DFT results

We ran DFT (r2SCAN) on Ni2PdIn3 (space group Cmmm) (+1% biaxial strain in the (001) plane) and found that its calculated VBM–CBM gap is 0.00 eV.
We ran PBE+SOC on NbW2CN2 (space group P-6m2) (-1.6% biaxial strain in the (0001) plane) and found that its mean density of states in a window of roughly ±0.2 eV centred on EF is 0.275 states/eV per atom.
We ran hybrid DFT (HSE06) on WCl6 (space group Im-3m) ((001) biaxial strain, ε = +1%) and found that its calculated minimum direct band gap is 2.779 eV.
We ran DFT-PBEsol on Li2GaAlO4 (space group Pc) ((001) biaxial strain, ε = +3%) and found that its strain energy Es is 8.702 meV/atom and its mean in-plane normal stress in the tension-positive convention is 4.641 GPa.
We ran DFT (LDA) on YZr2Ni3Al3 (space group Imm2) and found that its mean density of states in a window of roughly ±0.4 eV centred on EF is 0.594 states/eV per atom.
When Ga2AlAs3 (space group Imm2) (+1.6% uniaxial strain along [010]) is calculated with HSE06@PBE, the calculated minimum direct band gap is 1.252 eV.
We ran PET-MAD-S 1.6 (machine-learned potential) on PbHgTe2 (space group R-3m) and found that its cell volume per atom is 31.7 Å³/atom.
We ran DFT (r2SCAN) on TiZrSe4 (space group R-3m) (at 10 GPa) and found that its mean density of states in a window of roughly ±0.4 eV centred on EF is 0.442 states/eV per atom.
We ran rev-vdW-DF2 on PbZnSe2 (space group P-6m2) and found that its ΔHf is -0.40 eV atom⁻¹.
When WTaIrPt (space group Pmm2) (pressurized to 4 GPa) is calculated with DFT (r2SCAN), the longest center-to-vertex distance in the Ta coordination polyhedron is 2.850 angstrom and the volume strain εV is -1.254 %.
When Cd2ZnSTe2 (space group P3m1) is calculated with DFT-PBE, the unit-cell parameter a is 4.405 angstrom, the c is 10.96 angstrom, the density is 5.208 g/cc and the average nearest-neighbor distance ⟨dNN⟩ is 2.662 angstrom.
We ran DFT (r2SCAN) on HfRhGe (space group P-62m) (at 4 GPa) and found that its unit-cell parameter a is 6.525 angstrom, its c is 3.888 angstrom, its density is 12.30 g/cc, its average nearest-neighbor distance ⟨dNN⟩ is 2.587 angstrom, its shortest Ge–X distance (X in the first shell) is 2.500 angstrom and its longest center-to-vertex distance in the Ge coordination polyhedron is 2.777 angstrom. As measured, HfRhGe (P-62m) at ambient pressure has a = 6.591, c = 3.882 Å (X-ray powder diffraction).
When Cd3Hg2S2Te3 (space group Cm) (+3% biaxial strain in the (001) plane) is calculated with hybrid DFT (HSE06) (remark: doubtful: it includes the strain energy of another functional's geometry), the strain energy Es is -6.892 meV/atom.
We ran PET-OMat-S (machine-learned potential) on Ti2NbTaSi4 (space group Pmmm) and found that its incompressibility is 145 GPa.
We ran HSE06@PBE on ilmenite NaBiO3 (+5.4% [11-20]/[1-100] shear strain) and found that its calculated VBM–CBM gap is 2.54 eV. Experiment gives unstrained NaBiO3 (R-3) a band gap of 2.53 eV.
When a sheet of InGaS2 is calculated with HSE06@PBE (remark: doubtful), the EA is 4.42 eV.